Simulation summary

compound & space group & experimental value & method & remark & formation energy from the elements [eV atom⁻¹] \\
\hline
Zn₅Cd₂S₄Se₃ & R3m & - & DFT-LDA & doubtful: it includes the strain energy of another functional's geometry & -0.68 \\
ordered Ba₀.₅Ca₀.₅Si₂ & P6/mmm & - & PET-OMat-S (machine-learned potential) & - & -0.33 \\
C₂H₆IP & Pbca & - & r2SCAN+D3(BJ) & - & -0.23 \\
HgAuCsO₂ & Cmme & - & r²SCAN & - & -0.65 \\
RuHf₇ & I4/mmm & - & GGA-PBEsol & - & -0.03 \\
Mg3Y3PtAgAl & P-6 & - & MACE-MPA-0 (machine-learned potential) & - & -0.54 \\
C₂H₆O₂S & Cmcm & formation enthalpy -0.4238 eV/atom (quoted from NIST WebBook) & r2SCAN+D3(BJ) & - & -0.52 \\
Al₅Cu₂NiCo₂ & Cm & - & optB86b-vdW & doubtful: it includes the strain energy of another functional's geometry & -0.39 \\
GaAl₆ScP₈ & P3m1 & - & WC & doubtful: it includes the strain energy of another functional's geometry & -0.59 \\
Cd2GeO4 & Pbam & - & PBEsol+D3 & doubtful: it includes the strain energy of another functional's geometry & -1.46 \\
VHfF₆ & Fm3̄m & - & GGA-PBEsol & - & -3.32 \\
Zn₂Ca₄N₂AsP & Pm & - & r²SCAN & - & -1.06 \\
TiAg₂K₂S₄ & C2 & - & MACE-MPA-0 (machine-learned potential) & - & -0.90 \\
MnCo2Al2Ga2 & Fmm2 & - & PET-OMat-S (machine-learned potential) & - & -0.34 \\
Mn₂V₂C₃ & C2/m & - & PET-OMat-S (machine-learned potential) & - & -0.30 \\
V3Cr3Ge2 & R32 & - & PET-OMat-S (machine-learned potential) & - & -0.27 \\